At the DFT-r2SCAN level, CrTiSi3C5 (P3m1) (+1% biaxial (0001) strain at constant perpendicular cell length) shows a lowest Γ-point phonon frequency excluding acoustic modes (imaginary reported as negative) of 93.37 cm-1.

According to DFT-r2SCAN, Ti2AgAl3 (R-3m) (remark: without LO-TO splitting) has a highest-frequency Γ mode without LO–TO splitting of 515 cm-1.

According to DFT-r2SCAN, WRu3Co2 (P-6m2) (remark: without LO-TO splitting) has a highest-frequency Γ mode without LO–TO splitting of 250 cm-1.

According to optB88-vdW, HfTa2N (P4/nmm) has a density of states N(E) averaged over approximately EF ± 0.2 eV of 0.669 states/eV per atom.

According to DFT-PBEsol, In4As3P (Cm) has a cell volume per atom of 27.5 Å3/atom.

According to DFT-r2SCAN, Fe2CoGe (F-43m) has a ΔHf of -0.10 eV/atom.

According to DFT-r2SCAN, Lu2Hf2O7 (C2/m) has a theoretical lowest direct bandgap of 4.856 eV.

According to DFT-r2SCAN, MoAs2 (C2/m) (+1.6% biaxial (001) strain at constant perpendicular cell length) has a lowest Γ-point phonon frequency excluding acoustic modes (imaginary reported as negative) of 136.9 cm-1.

At the DFT-r2SCAN level, FrLuTe2 (P63/mmc) shows a ΔHf of -1.54 eV/atom.

At the HSE06+BSE level, H6S2IBr (R3m) shows an EB of the lowest-lying direct exciton of 0.765 eV, a lowest bright exciton energy of 4.626 eV and a n(589 nm) with excitonic effects of 2.243.

According to DFT-PBEsol, NbTaSi2C4 (P3m1) has a theoretical bandgap energy of 0.00 eV.

Experimentally, unstrained V2AlC (P63/mmc) has a = 2.91, c = 13.14 Å (powder, XRD) and a density of 4.81 g/cm³ (polycrystal). According to DFT-r2SCAN, 211 MAX phase V2AlC (uniaxially strained by +1.5% along [1-100]) has a unit cell dimension a of 2.917 angstrom, a unit-cell parameter c of 13.06 angstrom, a density of 4.902 g/cc, a nearest-neighbor distance averaged over all atoms of 2.189 angstrom, a minimum distance from C to its nearest neighbors of 2.009 angstrom and a distance from C to its farthest first-shell neighbor of 2.023 angstrom.

At the rVV10 level, ZrSn2Te6 (R-3) (remark: doubtful: it relaxed to a cell whose proportions differ from the given one's by over 8%) shows a cell volume per atom of 33.1 Å3/atom.

According to DFT-r2SCAN, Mg6SSe2Te3 (Pm) (-1.2% biaxial strain in the (100) plane) (remark: without LO-TO splitting) has a highest-frequency Γ mode without LO–TO splitting of 336 cm-1.

At the SevenNet-0+D3(BJ) (machine-learned potential) level, KRb3Sr4Bi4 (I4mm) (+3.6% biaxial (001) strain at constant perpendicular cell length) (remark: doubtful: it relaxed to a cell whose proportions differ from the given one's by over 8%; without LO-TO splitting) shows a highest-frequency Γ mode without LO–TO splitting of 104 cm-1.

According to PET-OMAD-S (machine-learned potential), BaInGe (P3m1) has a cell volume per atom of 30.6 Å3/atom.

At the PET-OMAD-S+D3(BJ) (machine-learned potential) level, Mg4Zn2S4TeSe (Cm) shows a shear sound speed (polycrystalline) of 2.286 km/s and a Debye characteristic temperature from elastic data of 270.8 K.

At the LAK level, NaLaIn2I6 (R3) shows a directional harmonic mean hole mass ⟨1/mh*⟩⁻¹ of 1.385 m₀.

At the DFT-HSE06 level, LaCo2Ge2 (I4/mmm) shows a lowest Γ-point phonon frequency excluding acoustic modes (imaginary reported as negative) of 135.1 cm-1.

According to DFT-r2SCAN, HfW2C3 (P-3m1) has a cell volume per atom of 11.0 Å3/atom.

According to DFT-HSE06, ordered Sc0.5Al0.5N (I41/amd) has a cell volume per atom of 9.9 Å3/atom.

Measurements on unstrained InSb (zinc blende, F-43m) find a band gap of 0.24 eV. At the WC level, zinc-blende InSb (F-43m) (+3% biaxial (001) strain at constant perpendicular cell length) shows a theoretical bandgap energy of 0.00 eV.

At the DFT-r2SCAN level, NbVAu2 (P4/mmm) (-0.75% isotropic strain within the (110) plane) shows a lattice strain Δd/d0 of the (110) planes of 1.104 %.

At the SCAN level, TaIr2Cu (P4/mmm) shows a ΔHf of -0.48 eV/atom.